Task: estimate the HSE06 result for SnHfO3 (P21/m, no. 11).
Answer: theoretical band gap 2.39 eV

Task: estimate the LDA result for Ba4AsP11 (P1) (remark: doubtful).
Answer: hole mass (harmonic mean over directions) 1.016 m_e

Q: What does r²SCAN give for Ti3Cr2 (R-3m)?
A: The theoretical band gap is 0.00 eV.

Task: estimate the PET-OMAD-S (machine-learned potential) result for Sr2BaBN3 (P4/mmm) (remark: without LO-TO splitting).
Answer: top optical phonon 1628 cm-1

Task: estimate the SG4 result for TaNb2Pd3 (P4/mmm).
Answer: lowest optical phonon at the zone centre (negative if imaginary) 78.46 cm⁻¹

Task: estimate the HSE06+D3(BJ) result for La2I5Br (Amm2, no. 38).
Answer: hole mass (harmonic mean over directions) 0.586 m_e, shear modulus (Hill average) 14.36 GPa, Young's modulus (Hill average) 36.04 GPa, highest zone-centre vibration of the computed cell 160.9 cm⁻¹, energy of mixing from LaI3 and LaBr3 in the Cmcm structure 4.938 meV/atom and Poisson's ratio (Hill average) 0.255

Experimentally, unstrained InPS4 (I-4) has a volume of 23.87 Å³/atom (diffraction).
Task: estimate the PET-OMat-S (machine-learned potential) result for InPS4 (I-4, no. 82) (uniaxial [001] strain of +1%).
Answer: volume 26.3 Å³/atom

Task: estimate the r2SCAN+D3(BJ) result for HfSnPtSe6 (R3, no. 146) (at p = 1.5 GPa).
Answer: theoretical smallest direct gap 1.303 eV

Q: What does r²SCAN give for Sn2GeSi9 (P3m1) (+2.4% uniaxial strain along [0001], other dimensions held)?
A: The density of states within about 0.4 eV of the Fermi level is 0.114 states/eV per atom, the energy relative to the unstrained cell is 7.454 meV/atom and the uniaxial stress, positive in tension is 4.275 GPa.

Q: What does LDA give for BaReN3 (Cmcm) (on the lattice of BaMnN3)?
A: The density of states within about 0.2 eV of the Fermi level is 0.278 states/eV per atom.

Task: estimate the HSE06 result for ScAlN2 (R-3m, no. 166) (biaxially strained by +3% in the (0001) plane).
Answer: theoretical smallest direct gap 2.931 eV

Q: What does HSE06 give for AlGa3Sb3P (R3m)?
A: The hole mass (harmonic mean over directions) is 0.139 m_e and the energy of mixing from Ga4Sb3P and Al4Sb3P in the P-43m structure is 2.232 meV/atom.

Q: What does N12 give for CuNiO2 (C2/m, no. 12) (biaxially strained by +1% in the (001) plane)?
A: The volume is 9.3 Å³/atom.

Task: estimate the r²SCAN result for Zn2Si (Immm) (remark: doubtful: two programs disagree under PBEsol).
Answer: mean distance to the nearest neighbour 2.565 Å, lattice constant a 2.565 Å, lattice constant b 3.804 Å, lattice constant c 9.200 Å and mean distance from the Zn site to its 12 nearest neighbours 2.776 Å

Q: What does r2SCAN+D3(BJ)-ATM give for Na2AuCuSe2 (C2/m, no. 12)?
A: The volume is 24.5 Å³/atom.

Q: What does HSE06 give for AuScTe2 (I-42d, no. 122)?
A: The mean electron mass is 0.64 m_e.

Task: estimate the HSE06 result for Cd2Zn4Se3Te3 (P3m1).
Answer: theoretical band gap 0.95 eV

Q: What does Stillinger-Weber (force field) give for Hg4CdSe2Te3 (Imm2, no. 44) (biaxially strained by -0.5% in the (010) plane) (remark: without LO-TO splitting)?
A: The top optical phonon is 230 cm-1.

Q: What does HISS give for Li4CuNCl2 (Immm, no. 71)?
A: The hole mass (harmonic mean over directions) is 1.111 m_e, the shear modulus (Hill average) is 23.19 GPa, the Young's modulus (Hill average) is 58.58 GPa, the highest zone-centre vibration of the computed cell is 804.6 cm⁻¹, the Poisson's ratio (Hill average) is 0.263 and the longitudinal speed of sound in a polycrystal is 5.521 km/s.

Q: What does PBEsol give for Rb2I2BrCl (Cm, no. 8) (under +2.25% shear between [001] and [010])?
A: The lowest optical phonon at the zone centre (negative if imaginary) is 22.02 cm⁻¹, the mean electronic relative permittivity is 3.447 and the long-wavelength refractive index (mean over directions) is 1.857.

Q: What does PBEsol give for Cd3Be2S4Te (R3m, no. 160)?
A: The energy of formation is -0.62 eV/atom.

Q: What does mTASK give for LiAg2Sc3O6 (C2/m, no. 12)?
A: The theoretical band gap is 3.87 eV.

Task: estimate the HSE06 result for Ca2TaN3 (C2/c, no. 15).
Answer: mean distance from the Ta site to its 5 nearest neighbours 2.062 Å

Q: What does HSE06 give for K2TiCl2I4 (C2/m) (remark: without LO-TO splitting)?
A: The top optical phonon is 364 cm-1.